DFT results

At the hybrid DFT (HSE06) level, L12 AgPt₃ (-1% uniaxial strain parallel to [110]) shows a V/N of 15.5 Å^3/atom. Measurements on unstrained AgPt3 (Pm-3m) find a volume of 14.83 Å³/atom (diffraction).
At the rVV10 level, Bi₄Se₃ [R3̄m, no. 166] shows a V/N of 32.0 Å^3/atom.
At the r²SCAN+SOC level, In3GaN3Sb [Pm] shows a V/N of 19.2 Å^3/atom.
According to GFN1-xTB (tight binding), SnGe [Pmma] (at 6 GPa) has a V/N of 26.2 Å^3/atom.